Calculated properties

Calculations on HfTaNb$_{2}$N$_{4}$ (P-6m2, #187) (ordered P-6m2 structure with 40% unlike-atom pairs) with DFT-PBE yield a V/N of 11.0 Å³/atom. With DFT-PBE, we obtain for MnZnTe$_{2}$ (R-3m, #166) (ε_[0001] = +1.6%, uniaxial) a density of states within about 0.2 eV of the Fermi energy of 0.494 states/eV per atom, an average electron speed at the Fermi level of 4.993 10⁵ m/s, a spin polarisation in the vicinity of the Fermi level of 0.97 % and a highest spin moment of any atom of 3.655 μB. With DFT-PBE, we obtain for NaHTeO$_{4}$ (P2$_{1}$/c, #14) an electron band mass of 0.59 m₀. With DFT-PBEsol, we obtain for RuCo$_{3}$Si$_{4}$ (R3, #146) (uniaxial strain ∥ [1-100]: -4.5%, transverse dimensions constant) a density of states within about 0.2 eV of the Fermi energy of 0.621 states/eV per atom, a spin polarisation in the vicinity of the Fermi level of -20.31 %, a highest spin moment of any atom of 0.209 μB and a longitudinal stress in uniaxial tension (+) or compression (−) of -20.45 GPa. With DFT-PBEsol, we obtain for Na$_{2}$Li$_{2}$OI$_{2}$ (I4/mmm, #139) an a of 4.666 Å, a c-axis lattice parameter of 13.92 Å, a ρ of 3.612 g/cm³ and an average nearest-neighbor distance of 2.281 Å. Calculations on CePbGa$_{2}$O$_{6}$ (R32, #155) (ε_[0001] = -2.25%, uniaxial) with DFT-PBE (remark: doubtful: the differences between the cells may be largely numerical noise or rounding) yield a hole effective mass m$_{h}$* harmonically averaged over directions of 1.842 m₀. Calculations on Ag$_{5}$CuSn$_{2}$ (Pm, #6) (ε_[010] = +1%, uniaxial) with DFT-r2SCAN yield a longest Cu bond length in the first coordination shell of 3.073 Å and a mean transverse normal strain of -0.392 %. With DFT-PBEsol, we obtain for WMo3 (P4/mmm) (+1.5% biaxial strain in the (001) plane, other dimensions held) (remark: doubtful) an E(ε) − E(0) of 13.76 meV/atom. With DFT-PBEsol, we obtain for AgCuPtSn (F-43m, #216) a density of states within about 0.2 eV of the Fermi energy of 0.328 states/eV per atom and an average electron speed at the Fermi level of 10.01 10⁵ m/s. Calculations on CaMnBiBr (Pmm2) with DFT-PBE (remark: not the ground state; doubtful) yield a density of states within about 0.2 eV of the Fermi energy of 0.287 states/eV per atom and a spin polarisation in the vicinity of the Fermi level of -55.58 %. With PET-MAD-S 1.6 (machine-learned potential), we obtain for a two-dimensional crystal of PbSb$_{2}$Te$_{4}$ an average two-dimensional elastic modulus E$_{2D}$ of 52.09 N/m. Measurements on unstrained CdTe (zincblende, F-43m) find a Poisson's ratio of 0.41, a longitudinal speed of sound of 3.35 km/s, a transverse speed of sound of 1.7 km/s (300 K) and a Debye temperature of 160 K (calorimetric, low-temperature limit). Calculations on CdTe (I-4m2, #119) (fixed MnTe cell) with DFT-PBEsol yield an elastic stiffness constant C$_{44}$ of 12.20 GPa, a Poisson's ratio (Hill) of 0.461, a longitudinal acoustic velocity (polycrystalline average) of 3.717 km/s, a polycrystalline transverse sound velocity of 0.999 km/s and a θ$_{D}$ from elastic constants of 110.5 K. Calculations on TiNbO$_{4}$ (I-4m2, #119) (applied [100]–[001] shear of +2.25%) with MACE-MPA-0 (machine-learned potential) yield an E(ε) − E(0) of 0.726 meV/atom and a τ of 0.846 GPa. Calculations on ZnSnO$_{3}$ (R3m, #160) with SevenNet-l3i5+D3(BJ) (machine-learned potential) (remark: without LO-TO splitting) yield a maximum zone-center phonon frequency (no LO-TO splitting) of 526 1/cm. Calculations on Al$_{4}$P$_{2}$AsSb (Pmm2, #25) (4 GPa) with LDA+SOC yield a calculated lowest direct band-gap energy E$_{dir}$ of 0.442 eV. With DFT (LDA), we obtain for MgCdSn$_{2}$O$_{6}$ (R3, #146) (10 GPa) an electron band mass of 0.23 m₀. With GW (G₀W₀@PBE), we obtain for CsSrCl$_{3}$ (Cm, #8) (ε_[100] = +1.5%, uniaxial) a calculated band gap E$_{g}$ of 7.60 eV. With PET-MAD-S 1.6 (machine-learned potential), we obtain for Ag2AlInTe4 (I-4) (+1.6% biaxial strain in the (001) plane, other dimensions held) an E(ε) − E(0) of 4.634 meV/atom and an average in-plane stress (tensile positive) of 1.389 GPa. With DFT-PBE, we obtain for HfZrVO6 (P3m1) a formation energy from the elements of -2.88 eV atom⁻¹. Calculations on TlNbC$_{2}$ (P6$_{3}$mc, #186) with DFT-PBE yield a ρ of 8.079 g/cm³, an average nearest-neighbor distance of 2.085 Å, an a of 3.606 Å, a c-axis lattice parameter of 11.73 Å and a mean bond length between the Tl site and its 4 nearest neighbours of 2.340 Å. In experiments on ZnIn2S4 (R3m), the volume is 22.90 Å³/atom (diffraction). Calculations on ZnIn2S4 (Fmm2) with PET-OMat-S (machine-learned potential) yield a V/N of 25.0 Å³/atom. With MACE-MPA-0 (machine-learned potential), we obtain for Mn2AlC2 (Cmmm) (remark: doubtful: it relaxed to a cell whose proportions differ from the given one's by over 8%) a lowest zone-center optical phonon frequency (negative if imaginary) of -273.9 1/cm. Calculations on AlB$_{5}$P$_{6}$ (Amm2, #38) with PBE+D3(BJ) yield an a of 6.824 Å, a b of 3.283 Å, a c-axis lattice parameter of 17.51 Å, a ρ of 2.260 g/cm³ and an average nearest-neighbor distance of 1.884 Å. With PBE+D3, we obtain for Ga4P3Sb (Amm2) (remark: doubtful: the gap is so narrow that the bands may be crossed or inverted) a calculated band gap E$_{g}$ of 0.13 eV.